- CuIr (P-6m2, hexagonal), +2.25% isotropic strain within the (0001) plane: PET-OMat-S (machine-learned potential) (remark: without LO-TO splitting) highest-frequency Γ mode without LO–TO splitting 229 cm⁻¹
- As2SiO5 (Cmc21): DFT (LDA) hole effective mass (harmonic mean over directions) 1.354 m_0
- GaB3N2As2 (Pmm2): DFT (LDA) (remark: doubtful: the gap is so narrow that the bands may be inverted) CBM effective mass 0.50 m_0
- Ge3SSeTe (P3m1), -0.75% biaxial strain in the (11-20) plane: GLLB-SC calculated minimum direct band gap 0.930 eV
- TaNb2CN2 (I4mm, tetragonal): MS2 near-Fermi-level density of states (DOS, window half-width ≈ 0.2 eV) 0.409 states/eV per atom
- NiS (Fm-3m, cubic), -1% isotropic strain within the (001) plane: DFT-PBEsol density ρ 6.058 g/cm³, average nearest-neighbor distance 2.305 Å, minimum first-shell coordination distance d_min of Ni 2.305 Å, distance from nickel to the furthest atom in its first coordination sphere 2.341 Å, strain along the (001) plane normal 0.579 % [observed: unstrained NiS (millerite, R3m): density = 5.25 g/cm³]
- 1T-PtS2, biaxially strained by -3.6% in the (0001) plane, cell otherwise fixed: rev-vdW-DF2 (remark: without LO-TO splitting) highest-frequency Γ mode without LO–TO splitting 345 cm⁻¹ [observed: PtS2 (P-3m1): highest zone-centre phonon = 343 cm⁻¹ (film, Raman)]
- TiAl2SrO6 (R32, rhombohedral), at 3 GPa: PBE0 calculated minimum direct band gap 4.004 eV
- Al2SrSi2 (P-3m1, trigonal), +1.5% isotropic strain within the (0001) plane: DFT-PBE near-Fermi-level density of states (DOS, window half-width ≈ 0.2 eV) 0.148 states/eV per atom, strain energy 4.431 meV per atom, half-trace of the in-plane stress tensor (compression negative) 2.031 GPa
- RuBiO3 (R3c, rhombohedral): MACE-MPA-0 (machine-learned potential) C44 48.19 GPa, Hill-averaged Poisson ratio 0.366, longitudinal sound speed in the polycrystalline material 4.297 km/s, transverse sound velocity vt of the polycrystalline aggregate 1.977 km/s, ΘD (elastic) 283.6 K
- Ti5SiN8 (F-43m, cubic): mBJ hole effective mass (harmonic mean over directions) 0.809 m_0
- TaWC (P3m1): DFT-PBE near-Fermi-level density of states (DOS, window half-width ≈ 0.2 eV) 0.336 states/eV per atom, mean Fermi velocity ⟨vF⟩ 6.568 10⁵ m/s